DFT results

- gold (Fm-3m), -2.25% (001) biaxial strain: DFT-PBEsol volume 16.9 Å³/atom; vs experiment: unstrained Au (Fm-3m): volume 16.88 Å³/atom (293 K, diffraction)
- ordered Ga0.5In0.5As0.5Sb0.5 (R3m): DFT-PBEsol energy of formation -0.17 eV/atom
- zinc blende magnesium sulphide: PET-OMat-S (machine-learned potential) bulk modulus 55 GPa; vs experiment: MgS (Fm-3m): bulk modulus 78.9 GPa
- MoMgPb2O6 (I4/m), (001) plane strained biaxially by -3%, remaining dimensions unchanged: GLLB-SC calculated band gap 2.34 eV
- BiSb3Se3Te3 (R3m): PET-OMat-S (machine-learned potential) (remark: doubtful: it includes the strain energy of another functional's geometry) energy of formation -0.19 eV/atom
- Al2CuAg (P-6m2), +3% (10-10) biaxial strain: DFT (LDA) density of states within about 0.2 eV of the Fermi level 0.268 states/eV per atom, mean Fermi velocity 8.584 10⁵ m/s
- distorted 1T-niobium ditelluride, -0.8% (001) biaxial strain: r2SCAN+rVV10 calculated band gap 0.00 eV; vs experiment: unstrained NbTe2 (C2/m): band gap 0 eV (a metal, no gap)
- Al2Ba (Fd-3m), at the lattice parameters of CaAl2: DFT-PBEsol density of states within about 0.2 eV of the Fermi level 0.498 states/eV per atom, shear modulus (Hill average) 51.58 GPa, Young's modulus (Hill average) 129.3 GPa, elastic constant C11 154.1 GPa, elastic constant C12 54.12 GPa, elastic constant C44 52.68 GPa
- ordered Mg0.5Zn0.5SiN2 (Pc), [010] axis strained uniaxially by -1.2%: DFT-HSE06 calculated band gap 5.04 eV
- Zr2PbBaO6 (Pmm2): SevenNet-0 (machine-learned potential) lowest optical phonon at the zone centre (negative if imaginary) 47.20 cm⁻¹
- NbFeO2Se2 (P2/m), spins antiparallel between neighbouring (010) planes: rev-vdW-DF2 volume 16.6 Å³/atom
- body-centered tetragonal zinc(II) oxide: DFT-PBE energy of formation -1.41 eV/atom; vs experiment: ZnO (P63mc): formation enthalpy -350.46 kJ/mol, or -1.8161 eV/atom (single crystal, 298.15 K, calorimetry)